{"formula": "ordered Mg0.4Cd0.6Te", "sg": "Cm, no. 8", "xc": "HSE06", "calculated widest band gap in the vicinity of the Fermi level [eV]": 2.130, "calculated highest occupied to lowest unoccupied eigenvalue gap [eV]": 2.130, "experimental value": "Mg0.4Cd0.6Te (alloy, F-43m): band gap 2.35 eV (film, 5 K)"}